DFT results

At the GGA-PBE level, orthorhombic copper nickel oxide (CuNi2O3) in No. 65 shows a unit-cell edge length a of 4.167 Å, a unit-cell parameter b of 13.06 Å, a lattice constant c of 4.166 Å, a mass density of 6.706 g/cm3 and a nearest-neighbor distance averaged over all atoms of 2.070 Å.
At the LDA level, La2Mn3AuSi4 in P-4m2 shows a unit-cell edge length a of 4.053 Å, a lattice constant c of 10.17 Å, a mass density of 7.471 g/cm3, a nearest-neighbor distance averaged over all atoms of 2.538 Å, a minimum first-shell coordination distance d_min of Si of 2.330 Å and a maximum first-shell bond length around silicon of 2.563 Å.
According to GGA-PBE, trigonal gallium aluminum antimonide (GaAlSb2) in No. 156 has a computed band gap of 0.28 eV.
At the MACE-MPA-0 (machine-learned potential) level, orthorhombic hafnium niobium titanium silicide (HfNb2TiSi8) in No. 38 (remark: without LO-TO splitting) shows a highest optical phonon frequency at Γ of 405 cm^-1.
According to SCAN, monoclinic yttrium lutetium tantalum oxide (YLuTa2O8) in No. 3 (biaxially strained by +2.4% in the (010) plane, cell otherwise fixed) has a computed minimum direct band gap of 4.784 eV.
According to optB86b-vdW, cubic Na3InF6 (sodium hexafluoroindate) in No. 225 (P = 5 GPa) has a computed band gap of 5.13 eV.
According to r²SCAN, tetragonal Sr2IrO4 (distrontium iridium tetroxide) in No. 139 has a near-Fermi-level density of states (DOS, window half-width ≈ 0.2 eV) of 0.501 states/eV per atom.
At the PET-OMat-S (machine-learned potential) level, Zn3S2Se in P31m shows a V/N of 21.3 A^3/atom.
At the PBE0 level, CuAu-ordered Ga2SbAs shows a computed minimum direct band gap of 1.150 eV. Measurements on GaAs0.5Sb0.5 (alloy, F-43m) find a band gap of 0.81 eV.
At the REBO (force field) level, a 2D sheet of MoS2 (molybdenum disulfide) (uniaxial ε = -1.5% along the shortest lattice translation) shows a lowest zone-center optical phonon frequency (negative if imaginary) of 282.3 cm^-1.
According to GGA-PBEsol, 21R-SiC in R3m (+0.5% uniaxial strain along [0001]) has an average Poisson strain of -0.046 %.
At the GGA-PBEsol level, monoclinic tantalum niobium carbide (TaNbC) in No. 10 ((001) in-plane biaxial strain of -0.5%) shows a near-Fermi-level density of states (DOS, window half-width ≈ 0.2 eV) of 0.321 states/eV per atom, an energy relative to the unstrained structure of 1.258 meV per atom and a mean in-plane normal stress in the tension-positive convention of -2.482 GPa.
According to optB88-vdW, trigonal titanium platinum selenide (Ti2Pt3Se10) in No. 164 ((0001) in-plane biaxial strain of -2.4%) has a near-Fermi-level density of states (DOS, window half-width ≈ 0.4 eV) of 0.285 states/eV per atom.
According to LDA, orthorhombic tungsten tin selenide (WSnSe4) in No. 31 has a V/N of 23.4 A^3/atom.
At the r²SCAN level, a 2D sheet of tungsten molybdenum selenide (WMoSe4) shows an electron affinity of 3.89 eV.
According to LDA, trigonal PtBi2 (platinum dibismuthide) in No. 157 has a V/N of 24.8 A^3/atom. Measurements on PtBi2 (Pa-3) find a volume of 25.08 Å³/atom (diffraction).